| Crystal | Space group | System | Functional | Electron effective mass [mₑ] | measured |
|---|---|---|---|---|---|
| K4HI3 | Pm-3m | - | AM05 | 0.63 | - |
| CuAu-type In0.5Ga0.5P | - | (001) biaxial strain, ε = +1% | LDA | 0.08 | In0.5Ga0.5P (alloy, F-43m): electron mass = 0.092 m_e (film, optically detected cyclotron resonance) |